crystal  space group  system  method  remark  result  lab value
S3 Se1 W2  Cm  -  HSE06@PBE  -  calculated band gap 1.43 eV  -
MgZn3SeTe3  P3m1  -  PBEsol  -  conduction-band effective mass 0.11 m0  -
Br5 Cu1 Li4  R3m  +2% uniaxial strain along [11-20], other dimensions held  HSE06  -  average nearest-neighbor distance 2.529 angstrom; shortest Cu nearest-neighbour distance 2.496 angstrom; longest center-to-vertex distance in the Cu coordination polyhedron 2.521 angstrom  -
A15 V3Au  Pm-3n  +0.75% biaxial strain in the (111) plane  PET-MAD-S 1.6 (machine-learned potential)  -  elastic strain energy 0.968 meV/atom; direction-averaged in-plane stress σip (positive for tension) 1.420 GPa  -
In4 S1 Se1  R-3m  -  PBEsol  -  ΔEf -0.29 eV atom⁻¹  -
Cr1 Cu2 Pt9  P4/mmm  -  PBEsol  -  cell volume per atom 14.2 Å^3/atom  -
AlB2-type PuB2  P6/mmm  +3% uniaxial strain along [0001]  PBEsol  not the ground state  cell volume per atom 11.2 Å^3/atom  unstrained PuB2 (P6/mmm): volume 11.38 Å³/atom (diffraction)
Bi1 Cs1 Ge1 I6  P-31c  -  r2SCAN  -  conduction-band effective mass 0.64 m0  -
Au1 Mg1 Pd1 Ta1  P4mm  -  r2SCAN  -  mass density 12.74 g cm⁻³; average nearest-neighbor distance 2.794 angstrom; lattice parameter along the a axis 2.937 angstrom; unit-cell parameter c 7.682 angstrom; average Pd-site bond length (12 nearest neighbors) 2.836 angstrom  -
Fe3 Mn2 Ni3 Pt2  P4/mmm  -  r2SCAN  not the ground state  net spin moment 1.93 μ_B/atom  -
Al4 Co5 Ge1  P4/mmm  spins alternating (100) planes  r2SCAN  doubtful: it includes the strain energy of another functional's geometry  relative energy (reference: run with ferromagnetic initial moments) 8.09 meV per Co atom  -
VNi6Si  P4/mmm  -  r2SCAN  -  ΔEf -0.32 eV atom⁻¹  -
Ni2Ge  P-62m  -  LDA  doubtful  electronic density of states near the Fermi level (within about 0.2 eV) 0.422 states/eV per atom  -
arsenic triselenide  C2/m  -2% uniaxial strain along [010]  rev-vdW-DF2  -  cell volume per atom 23.8 Å^3/atom  unstrained As2Se3 (C2/m): volume 23.13 Å³/atom (diffraction)
AuGaO2  P63/mmc  -  r2SCAN  -  calculated smallest valence-to-conduction band gap at the same k-point 2.050 eV  -
C14H9I  Pnma  -  vdW-DF2  -  conduction-band effective mass 2.87 m0  -